DFT results

B8O in Cm, no. 8 was studied in r2SCAN+rVV10, where its compression modulus equals 218 GPa. Experiment gives ScAg (Pm-3m) a formation enthalpy of -52.5 kJ/mol. B2 ScAg was studied in DFT (PBEsol), where its E_form equals -0.3 eV atom⁻¹. KNa2NiO2 in I4/mmm, no. 139 was studied in DFT (r2SCAN), where its V/N equals 16 Å³ per atom. Within hybrid DFT (HSE06), La16Mo7O44(SO4) in Cm, no. 8 is found to have a calculated E_gap of 4.9 eV. The H_i defect in 3R β-CuSCN in R3m, no. 160 was studied in r2SCAN, against HSE06's band edges, where its deepest defect level measured from the nearest band edge equals 1.10 eV, its acceptor charge transition level referenced to the VBM equals 1.10 eV and its E_f(H_i⁺, EF = E_VBM) equals 1.26 eV. Gd2OS2 in Pnma, no. 62 was studied in DFT (r2SCAN), where its E_form equals -2.9 eV atom⁻¹. YPt4In4 in P42/nmc was studied in DFT (r2SCAN), where its net spin moment equals 0.0 μB per atom. La3HgO2 in Immm was studied in DFT (r2SCAN), where its shear modulus equals 32 GPa and its elastic modulus (E) equals 84 GPa. Within DFT (PBEsol), BaRh2Si9 in C2/c, no. 15 is found to have a V/N of 17 Å³ per atom. Zn12Mo11SeO48 in C2, no. 5 was studied in r2SCANh, where its E_form equals -1.9 eV atom⁻¹. Mn3B in Cmcm, no. 63 was studied in DFT (r2SCAN), where its maximum atomic magnetic moment μ_max equals 2.94 Bohr magnetons, its μ0M equals 0.00 T, its Fermi-level spin polarization magnitude equals 0.00 % and its FM stabilisation energy against the most favourable competing order equals -215 meV per magnetic atom. The (311) surface of CeIr2 in Fd-3m was studied in DFT (r2SCAN), where its surface energy equals 1.8 J/m2. Within DFT (r2SCAN), BaSr2MgSi2O8 in P-3m1, no. 164 is found to have a V/N of 13 Å³ per atom. Within hybrid DFT (HSE06), Hg4Te3Se in P-43m is found to have a calculated E_gap of 0.0 eV. Within RPBE, the (221) facet of Co3Be5 in Cmmm, no. 65 is found to have an E_ads(H) from RPBE of -0.70 eV, a DFT-RPBE OH adsorption energy of -1.07 eV and a RPBE adsorption energy of H relative to that of OH of 0.37 eV. The (121) facet of perovskite ErCrO3 was studied in HSE06, as a correction to r2SCAN+U+rVV10 (remark: about 0.4 eV less on a face of like energy; 4f levels left out), where its HSE06 ionisation potential (IP) equals 6.85 eV and its E_vac − E_CBM (HSE06, most stable face) equals 2.41 eV. Ta5Se2 in I4/mmm, no. 139 was studied in r2SCAN+D4, where its compression modulus equals 81 GPa. ZnHfO3 in R3c, no. 161 was studied in DFT (r2SCAN), where its V/N equals 12 Å³ per atom. Within r2SCAN+rVV10, Ni3GeTe2 in P63/mmc, no. 194 is found to have an elongation of the Wulff polyhedron of 1, a Wulff shape flatness of 3.66, a Wulff area fraction of the main facet family of 61 %, a weighted surface energy γ̄ (Wulff shape) of 0.51 J/m2, a formation energy E_f of 5 nm NPs of -0.162 eV atom⁻¹ and a degree of sphericity of the equilibrium crystal habit of 0.72. Within r2SCAN+rVV10, K3In2Te4 in Pnnm, no. 58 is found to have a shear modulus of 11 GPa and an elastic modulus (E) of 27 GPa. Li2V6O13 in C2/m, no. 12 was studied in DFT (r2SCAN), where its net spin moment equals 0.3 μB per atom. Within DFT (r2SCAN), Sr3Fe2TeO9 in P-3m1, no. 164 is found to have a maximum atomic magnetic moment μ_max of 3.69 Bohr magnetons, a μ0M of 0.00 T and a FM stabilisation energy against the most favourable competing order of -337 meV per magnetic atom. The (100) facet of ZnGaAlTe4 in I-4, no. 82 was studied in DFT (r2SCAN), where its surface energy equals 0.4 J/m2. Within DFT (r2SCAN), the (001) surface of NbW4 in C2/m is found to have a surface energy of 3.6 J/m2.